DFT results

At the r2SCAN level, MnSc2CrO6 [P21/c] shows a largest site-resolved magnetic moment of 3.20 μB, a μ_0M_s of 0.00 T and a min(E_non-FM) − EFM of -12 meV per magnetic atom.

At the r2SCAN level, KMn2AsS [I4mm] shows an enthalpy of formation of -0.9 eV/atom.

At the r²SCAN+U fit to orders, Monte Carlo level, monoclinic perovskite BiMnO3 [C2/c] (transition: Curie) shows a TC (energy-mapping method) of 273 K. As measured, it has a Curie temperature of 100 K (roughly, by magnetometry, on a single crystal).

At the r²SCAN+rVV10 level, LuInTe2 [P6_3/mmc] shows a net magnetization of 0.0 μB per atom.